Simulation summary

formula, space group, system, method, calculated band gap Eg [eV], observed
parascandolaite (potassium magnesium trifluoride), -, "+1% (110) biaxial strain, out-of-plane dimension fixed", HSE06@PBE, 9.04, -
titanium niobium nitride TiNbN2, #25, -, rev-vdW-DF2, 0.00, -
SnGe2Si5, #156, -0.8% biaxial strain parallel to (0001), GFN1-xTB (tight binding), 0.00, -
hexagonal lanthana, -, +1.5% biaxial strain parallel to (10-10), r2SCAN+D4, 4.23, unstrained La2O3 (P-3m1): band gap 6.0 eV (approximate)
Pb2F2ClBr, #99, uniaxial [100] strain of -3%, HSE06, 4.05, -
MgCdTe2, I-42d, -, HSE06@PBE, 2.34, -
NiAl (nickel monoaluminide), #198, -, r2SCAN+SOC, 0.00, "NiAl (CsCl structure, Pm-3m): band gap 0 eV (metallic, no gap)"
FeIn2, Fmmm, on the lattice of FeSn2, LDA (VWN), 0.00, -
tetragonal perovskite strontium stannate, -, -, HSEsol, 2.97, "SrSnO3 (Pnma): band gap 3.9 eV (powder, 295 K, UV-Vis-NIR reflectance)"
CoPt2Al2, Imm2, on the lattice of CoNi2Al2, r²SCAN, 0.00, -
C14 ZrCr2, #194, -, SCAN, 0.00, -
MoW2 intermetallic, #139, same cell size and shape as NbW2, PBEsol, 0.00, -
strontium zinc nitride Sr2ZnN2, #139, +2% biaxial strain parallel to (001), HSE06@PBE, 1.79, -
2H-SiC, P63mc, -, GW (G0W0@LDA), 3.19, "band gap 3.3 eV (2H, 298 K, indirect, approximate)"
MoSSe, #187, -, LDA, 0.70, "MoSSe (Janus 1H monolayer, P3m1): optical gap 1.75 eV (monolayer, 77 K, photoluminescence)"
Ti2CTe2, I4/mmm, -, rev-vdW-DF2, 0.00, -
Cd4Te3Se, #215, under +3.6% shear between [001] and [110], LDA, 0.35, -
InAl2P2As, #119, -, HSE06@PBE, 2.17, -
TiPbCSn, #156, at a pressure of 1 GPa, PBEsol, 0.00, -
calcium zinc nitride Ca2ZnN2, #139, +0.8% biaxial strain parallel to (001), HSE06@PBE, 1.87, "Ca2ZnN2 (I4/mmm): optical gap 1.6 eV (roughly, an indirect gap, at 300 K, by diffuse reflectance, on a polycrystal)"
CuAu-I ordered InGaAs2, #115, at a pressure of 3 GPa, revTPSS, 0.24, "Ga0.5In0.5As (alloy): band gap 0.8 eV (polycrystal, 100 K, direct, n = 5e16 to 2.5e18 cm-3, photoconductivity)"
cadmium tin iodide CdSnI4, #12, -, HSE06@PBE, 2.27, -
Li2BiNbO6, R-3, -, PBE0@PBE, 3.54, -
indium aluminum nitride InAlN2, #156, -, HSE06@PBE, 2.05, "Al0.5In0.5N (alloy, wurtzite, P63mc): optical gap 2.56 eV (film, sputtered on sapphire, degenerate n-type 10^20-10^21 cm-3, Burstein-Moss shifted)"